[DFT-r2SCAN] orthorhombic GaAlB₂As₄ (Amm2, #38): V/N = 18.1 Å³/atom
[DFT-PBEsol] tetragonal Mg₂Sc₂Pd₃Pt₉ (I4/mmm, #139): E_f = -0.78 eV per atom
[DFT-r2SCAN] tetragonal AgCdPS₄ (I4̄, #82): C13 = 34.09 GPa, C33 = 49.98 GPa, C44 = 13.41 GPa, ν_VRH = 0.365, polycrystalline P-wave velocity = 3.650 km s⁻¹, polycrystalline shear wave velocity = 1.683 km s⁻¹
[HSE06+D3(BJ)] monoclinic C₁₃H₁₀N₄O₅ (C2, #5), P = 1.5 GPa (remark: doubtful): directional harmonic mean hole mass ⟨1/m_h*⟩⁻¹ = 2.616 m_0
[MACE-MPA-0 (machine-learned potential)] monoclinic GaInO₃ (P2/m, #10): E_f = -1.67 eV per atom
[Stillinger-Weber (force field)] monoclinic Cd₃ZnTe₂Se₂ (Cm, #8), P1 atomic arrangement with 50% mixed pairs: polycrystalline shear wave velocity = 2.099 km s⁻¹, Debye temperature Θ_D from the average sound velocity = 226.1 K
[DSH] orthorhombic C₄H₁₁NO₂Se (Pmn2₁, #31): theoretical band-gap energy = 8.31 eV
[OFR2] FeSn2 (Fddd), spins ferromagnetic (remark: doubtful: it includes the strain energy of another functional's geometry): E_f = 0.08 eV per atom
[DFT-r2SCAN] monoclinic LiAgPbSe₂ (P2/c, #13): avg. NN distance at the Li site (8 neighbors) = 2.888 Å
[DD-RSH-CAM] trigonal ScBiGa₂O₆ (P3̄, #147), fixed YScGa₂O₆ cell: theoretical smallest direct gap = 4.611 eV
[DFT-PBEsol] orthorhombic MgCdZn₃Se₅ (Imm2, #44): electron band mass = 0.10 m_0
[rVV10] monoclinic C₅FeO₅ (C2/c, #15), ε_biax = +2% in the (001) plane, all other strains zero: theoretical smallest direct gap = 3.427 eV
[HISS] Nb2CrMn3Ni6 (C2/m), on the lattice of Nb2CrMn3Ru6: theoretical band-gap energy = 0.00 eV
[MACE-MPA-0 (machine-learned potential)] cubic La₃Li₃Bi₄ (I4̄3d, #220): E_f = -0.73 eV per atom
[DFT-r2SCAN] monoclinic Mg₃Cd₂HgTe₆ (Cm, #8), uniaxially strained by +1.5% along [100]: electron band mass = 0.14 m_0
[GLLB-SC] ilmenite-type calcium stannate, biaxial ε_∥ = -4.5%, (0001) plane: theoretical smallest direct gap = 6.670 eV
[DFT-r2SCAN] hexagonal NaSnSb (P6₃mc, #186): a-axis lattice constant = 4.314 Å, lattice parameter c = 11.84 Å, density ρ = 4.586 g/cc, ⟨d_NN⟩ = 3.030 Å
[PET-OMat-S (machine-learned potential)] Au (gold), uniaxially strained by +2.4% along [110]: V/N = 17.9 Å³/atom [expt.: unstrained Au (Fm-3m): volume 16.96 Å³/atom (diffraction)]
[SCAN] cubic TiIrCuIn (F4̄3m, #216): DOS within ~0.2 eV of E_F = 0.777 states/eV per atom, Fermi velocity averaged over the Fermi surface = 3.191 10⁵ m/s
[MS0] rhombohedral Ti₃Nb₃Au₂ (R32, #155): DOS within ~0.2 eV of E_F = 0.622 states/eV per atom
[DFT-PBEsol] trigonal GaAl₂N₃ (P3m1, #156) (remark: doubtful): electron band mass = 0.25 m_0
[PBEsol+SOC] tetragonal Fe₂B (diiron boride) (I4/mcm, #140), biaxial ε_∥ = +2.4%, (001) plane: DOS within ~0.2 eV of E_F = 0.841 states/eV per atom, maximum local spin moment = 1.794 μB, largest absolute orbital contribution to an atom's magnetic moment = 0.042 μB [expt.: unstrained Fe2B (tetragonal CuAl2-type, I4/mcm): ordered moment 1.9 μB (for Fe)]
[DFT (LDA)] α-tantalum hemicarbide (P3̄m1, #164): DOS within ~0.2 eV of E_F = 0.249 states/eV per atom
[DFT-PBEsol] monoclinic Mg₂Sn₂P₃As (C2, #5): polycrystalline shear wave velocity = 2.582 km s⁻¹, Debye temperature Θ_D from the average sound velocity = 292.3 K
[DFT-PBEsol] FePd8Cu2 (C2/m): polycrystalline P-wave velocity = 4.989 km s⁻¹, polycrystalline shear wave velocity = 2.392 km s⁻¹, Debye temperature Θ_D from the average sound velocity = 333.6 K
[PET-MAD-S 1.6 (machine-learned potential)] Fr4Mg2TeSe3 (Cm): V/N = 40.6 Å³/atom
[DFT-PBEsol] Sc2MnNi3 (Cmmm), -0.8% uniaxial strain along [001]: theoretical band-gap energy = 0.00 eV
[DFT-PBEsol] rhombohedral MnNiF₆ (R3̄, #148) (remark: doubtful): electron band mass = 1.51 m_0
[rev-vdW-DF2] cubic PuAl₂ (Fd3̄m, #227) (remark: not the ground state): total magnetic moment per atom = 1.81 Bohr magnetons per atom
[DFT-r2SCAN] tetragonal PbSnCdSe₃ (I4mm, #107): density ρ = 6.923 g/cc, ⟨d_NN⟩ = 2.786 Å, a-axis lattice constant = 4.265 Å, lattice parameter c = 17.80 Å, avg. NN distance at the Cd site (2 neighbors) = 2.746 Å
[evGW@r²SCAN] orthorhombic BeZnSeTe (Pmm2, #25), biaxial ε_∥ = -1%, (010) plane: theoretical smallest direct gap = 2.771 eV
[PET-OMat-S (machine-learned potential)] tetragonal Al₄SnSiTe₂ (I4̄, #82): E_f = -0.12 eV per atom